Simulation summary

[HSE06@PBE] alpha-germanium telluride (space group R3m, no. 160), uniaxially strained by +1.2% along [0001] (remark: doubtful: the step to a band edge, which was taken from another method's bands, may not hold here): theoretical energy band gap = 0.64 eV [measured: unstrained GeTe (R3m): optical gap = 0.5 eV]
[MACE-MPA-0 (machine-learned potential)] GeSc2Se2Te2 (space group I-4m2, no. 119), at 4 gigapascals: mean atomic volume = 25.0 A^3/atom
[SCAN] tiemannite (mercury selenide): Voigt–Reuss–Hill shear modulus = 13.64 GPa, E_VRH = 37.56 GPa, elastic constant C11 = 60.68 GPa, elastic constant C12 = 45.90 GPa, elastic constant C44 = 20.55 GPa [measured: shear modulus = 14.8 GPa (isotropic average of measured elastic constants), C11 = 62.2 GPa (ultrasonic wave velocities), C12 = 51.05 GPa (0 K, 10 MHz ultrasonic pulse-echo), C44 = 23 GPa (single crystal)]
[DFT (r2SCAN)] Tl2O, sheet: length of lattice vector a = 3.522 Å, mean NN distance = 2.540 Å, out-of-plane distance between the outermost atoms = 3.042 Å
[HSE06@PBE] Pb2MgSe2Te (space group P-3m1, no. 164), uniaxially strained by +0.8% along [0001]: theoretical lowest direct band-gap energy E_dir = 1.254 eV
[DFT-PBEsol] AlRe3 (space group Fm-3m) (remark: without LO-TO splitting): highest phonon wavenumber at q = 0 (without LO–TO splitting) = 329 cm⁻¹
[DFT-PBE] GeSi5 (space group Cmc2_1, no. 36): harmonic mean of the directional hole effective masses = 0.284 m₀
[DFT-PBE] zirconium vanadium silicide ZrVSi2 (space group Cmmm, no. 65): heat of formation = -0.36 eV per atom
[PET-MAD-S 1.6 (machine-learned potential)] ZrMoCN (space group P-3m1, no. 164): elastic constant C44 = 171.1 GPa
[DFT-PBE] zinc-blende cadmium telluride (space group F-43m, no. 216): length of lattice vector a = 6.595 Å, density ρ = 5.557 g/cm^3, mean NN distance = 2.856 Å, minimum first-shell distance around Te = 2.856 Å, longest Te–neighbour distance in the first coordination sphere = 2.856 Å [measured: a = 6.482 Å (zinc blende), density = 5.86 g/cm³ (300 K)]
[DFT-PBE] beta-Y2Si2O7 (space group C2/m): conduction-band effective mass = 0.52 m₀
[PET-MAD-S 1.6 (machine-learned potential)] AlGe2TaO6 (space group Fm-3m): mean atomic volume = 11.3 A^3/atom
[DFT-PBEsol] titanium palladium germanide TiPdGe (space group P4/nmm, no. 129): heat of formation = -0.48 eV per atom
[DFT (LDA)] NbW3S7Se (space group Pm, no. 6), (001) plane strained biaxially by +2%, remaining dimensions unchanged (remark: doubtful: the average over energy may be far from the value at the Fermi level itself, and can even change the other way): near-Fermi-level density of states (DOS, window half-width ≈ 0.4 eV) = 0.229 states/eV per atom
[DFT-PBEsol] Fe-Co-Pd-Au compound Fe3CoPdAu (space group Amm2, no. 38), using the Fe3CoPdNi cell parameters: net spin moment = 1.63 Bohr magnetons per atom
[PET-MAD-S 1.6+D3(BJ) (machine-learned potential)] bismuth chloride, nanosheet, +0.8% in-plane uniaxial strain perpendicular to the shortest lattice vector: elastic strain energy = 0.055 meV atom⁻¹, uniaxial stress (tension positive) = 0.055 N/m
[DFT-PBEsol] iron monoantimonide (space group P6_3/mmc, no. 194): length of lattice vector a = 3.950 Å, c lattice constant = 4.947 Å, density ρ = 8.825 g/cm^3, mean NN distance = 2.534 Å [measured: a = 4.06, c = 5.13 Å (NiAs type), density = 8.05 g/cm³ (hexagonal, X-ray diffraction)]
[DFT (LDA)] sodium lithium sulfide NaLiS2 (space group P6_3/mmc, no. 194), (0001)-plane biaxial strain: +0.75%: harmonic mean of the directional hole effective masses = 0.669 m₀, elastic strain energy = 0.466 meV atom⁻¹, mean biaxial stress (tension positive) = 0.617 GPa
[DFT-PBEsol] bcc titanium: near-Fermi-level density of states (DOS, window half-width ≈ 0.2 eV) = 2.142 states/eV per atom, Fermi velocity averaged over the Fermi surface = 3.101 10⁵ m/s, relative total energy (P6/mmm phase taken as zero) = 114.9 meV atom⁻¹
[MACE-MPA-0 (machine-learned potential)] ScPb2SbO6 (space group P4/mmm, no. 123), (100) plane strained biaxially by +3.6%, remaining dimensions unchanged: elastic strain energy = 33.73 meV atom⁻¹, mean biaxial stress (tension positive) = 9.901 GPa
[rSCAN] GeSc2Te4 (space group I-4m2, no. 119) (remark: doubtful: it includes the strain energy of another functional's geometry): heat of formation = -0.93 eV per atom
[DFT-PBEsol] orthorhombic dicalcium germanide, (001)-plane biaxial strain: -0.5%: elastic strain energy = 0.346 meV atom⁻¹, mean biaxial stress (tension positive) = -0.325 GPa
[PET-OMAD-S (machine-learned potential)] SnGe (space group Pmma), +0.8% uniaxial strain along [100]: elastic strain energy = 0.354 meV atom⁻¹, tension-positive uniaxial stress = 0.503 GPa
[DFT-PBEsol] AgCu2 (space group P-3m1): heat of formation = 0.11 eV per atom